{"compound": "BaYCuTe3", "space_group": "Cmcm", "system": "(130) surface", "method": "HSE06, as a correction to r²SCAN+rVV10", "remark": "about 1.0 eV more on a face of like energy", "IP (HSE06) [eV]": 4.32, "HSE06 electron affinity [eV]": 3.14}
{"compound": "Cs12ScIr3F28", "space_group": "Immm", "method": "r2SCAN", "average volume per atom [A^3/atom]": 20.8}
{"compound": "Cu2CdGeTe2Se2", "space_group": "C2", "system": "(100) surface", "method": "r2SCAN", "valence band maximum below the vacuum level [eV]": 4.88}
{"compound": "TiIrSi", "space_group": "Pnma", "system": "dilute-limit Nb incorporation", "method": "r2SCAN", "solution energy of Nb [eV]": -1.30, "Nb solution enthalpy at saturation [eV]": 0.03, "change in supercell volume due to one Nb atom [Å³]": 1.2}
{"compound": "NiSiO3", "space_group": "C2/c", "system": "(110) surface", "method": "r²SCAN+U", "NH3 adsorption energy at a metal or metalloid cation site [eV]": -1.25}
{"compound": "Mg18Zn8MnO27", "space_group": "R-3m", "system": "(01-12) surface", "method": "r2SCAN", "surface energy γ [J/m^2]": 1.01}
{"compound": "cubic Pb2MgWO6", "method": "r2SCAN", "magnetization M [μB per atom]": 0.00}
{"compound": "GeIrSe", "space_group": "P21/c", "method": "r²SCAN+rVV10", "magnetization M [μB per atom]": 0.00}
{"compound": "Sc4Hf3O12", "space_group": "P-1", "system": "(2-10) surface", "method": "r2SCAN", "surface energy γ [J/m^2]": 1.21}
{"compound": "PbMg7Ni16O32", "space_group": "C2", "method": "r²SCAN+U", "average volume per atom [A^3/atom]": 10.2}
{"compound": "ZrCuSi", "space_group": "Pnma", "system": "(100) surface", "method": "r2SCAN", "surface energy γ [J/m^2]": 2.24}
{"compound": "AgIr2O6", "space_group": "P-31m", "method": "r2SCAN", "modulus of rigidity [GPa]": 36, "modulus of elasticity in tension [GPa]": 96}
{"compound": "YAM (Y4Al2O9)", "method": "r2SCAN", "crystallographic density Dx [g/cc]": 4.51, "formation energy with respect to competing phases [meV/atom]": 20, "cohesive energy per atom [eV atom⁻¹]": 6.98, "observed": "density 4.497 g/cm³ (ceramic, 99.5% dense, spark plasma sintered at 1800 C, Archimedes)"}
{"compound": "ErIrP", "space_group": "I41md", "method": "r2SCAN", "elongation of the Wulff shape": 1.14, "flatness of the equilibrium crystal habit": 1, "area fraction of the dominant facet family in the Wulff shape [%]": 52, "mean surface energy of the equilibrium morphology [J/m^2]": 1.46, "formation energy at a particle size of 5 nm [eV atom⁻¹]": -1.145, "Wulff shape sphericity Ψ": 0.94}
{"compound": "Mg7HgZn16S24", "space_group": "Pm", "system": "(10-1) surface", "method": "r2SCAN", "surface energy γ [J/m^2]": 0.51}
{"compound": "Au7ZnAl2", "space_group": "I4/mmm", "method": "r2SCAN", "crystallographic density Dx [g/cc]": 14.05, "formation energy with respect to competing phases [meV/atom]": 21, "cohesive energy per atom [eV atom⁻¹]": 3.49, "electronic DOS g(EF) [per eV per atom]": 0.30}
{"compound": "Ni5SiB", "space_group": "P4/nbm", "system": "(212) surface, nonmagnetic calculation", "method": "r2SCAN", "surface energy γ [J/m^2]": 2.47}
{"compound": "orthorhombic YCrO3", "method": "r²SCAN+U", "crystallographic density Dx [g/cc]": 5.73, "formation energy with respect to competing phases [meV/atom]": -59, "observed": "density 5.746 g/cm³ (perovskite, from unit-cell volume)"}
{"compound": "spinel Ni2GeO4", "system": "(100) surface", "method": "r²SCAN+U+rVV10", "remark": "about 0.9 eV less on a face of like energy", "electron affinity χ from a semilocal functional [eV]": 4.70, "ionisation potential from a semi-local functional [eV]": 7.51}
{"compound": "SiF4", "space_group": "I-43m", "method": "HSE06+D3", "average volume per atom [A^3/atom]": 15.9, "observed": "volume 15.83 Å³/atom (diffraction)"}
{"compound": "Ba2PtO3", "space_group": "Imm2", "method": "HSE06", "computed Eg (direct) [eV]": 1.91, "computed Eg^SOC [eV]": 1.78}
{"compound": "Mo3Ir", "space_group": "Pm-3n", "system": "(210) surface", "method": "r2SCAN", "vacuum work function [eV]": 4.47}
{"compound": "Ti7Sn4", "space_group": "P63/mmc", "method": "r2SCAN", "computed band gap [eV]": 0.00}
{"compound": "Sc4SnO", "space_group": "C2/c", "system": "(20-1) surface", "method": "r2SCAN", "remark": "on (20−1), with the saddle 0.14 eV below the gas", "dissociative adsorption barrier of gas-phase H2 (r2SCAN) [eV]": 0}